Cd2 Hg1 Se3 [Cc, no. 9], (001)-plane biaxial strain: +1.5% | Stillinger-Weber (force field) (remark: without LO-TO splitting) | highest zone-center phonon frequency 246 cm-1
Hf1 S5 Se1 Ti2 [P3m1, no. 156] | LDA | volume 18.8 Å³/atom
rutile GeO2 [P42/mnm], +1.5% shear strain between [001] and [100] | rigid-ion Morse (force field) | energy relative to the unstrained cell 1.115 meV/atom | shear stress 2.533 GPa
NbRhSi [F-43m] | r2SCAN | volume 16.9 Å³/atom; vs experimental value: NbRhSi (Pnma): volume = 14.48 Å³/atom (diffraction)
Ca1 Ga2 Ni1 Ru1 [I-4m2, no. 119] | SevenNet-l3i5 (machine-learned potential) | bulk modulus 85 GPa
La2 Mn1 N1 Zn1 [P4/mmm, no. 123] | PBEsol | bulk modulus 84 GPa
Cu1 Hf1 Ir1 [Cmcm, no. 63] | r2SCAN (remark: without LO-TO splitting) | highest zone-center phonon frequency 232 cm-1
elemental silver (Ag), under uniaxial strain of +1.6% in the [111] direction | r2SCAN | density of states within about 0.2 eV of the Fermi level 0.258 states/eV per atom | mean Fermi velocity 14.69 10⁵ m/s | Drude plasma energy (mean over directions) 9.300 eV | Drude plasma energy (in the basal plane) 9.327 eV | Drude plasma energy (along c) 9.248 eV | resistivity times mean free path, ρλ (mean over directions) 8.550 10⁻¹⁶ Ω m²; vs experimental value: unstrained Ag (Fm-3m): plasma energy = 9.1 eV (Drude, interband term separate), plasma energy = 9.01 eV (Drude fit by eye to infrared optical constants), plasma energy = 8.88 eV (Drude fit to reflectance)
Ag1 Sr2 [I4/mmm, no. 139] | BLYP | formation energy -0.26 eV/atom
Au1 Ir4 Ni1 [P4/mmm, no. 123] | LDA | formation energy 0.15 eV/atom
NiAs-type MgO [P63/mmc] | r2SCAN (remark: without LO-TO splitting) | highest zone-center phonon frequency 625 cm-1; vs experimental value: MgO (rocksalt, Fm-3m): highest zone-centre phonon = 396 cm⁻¹ (single crystal, 300 K, infrared spectroscopic ellipsometry)
Be1 Cd1 Te3 Zn1 [Cc, no. 9] | AK13 (remark: doubtful) | mean electron effective mass 0.32 m_e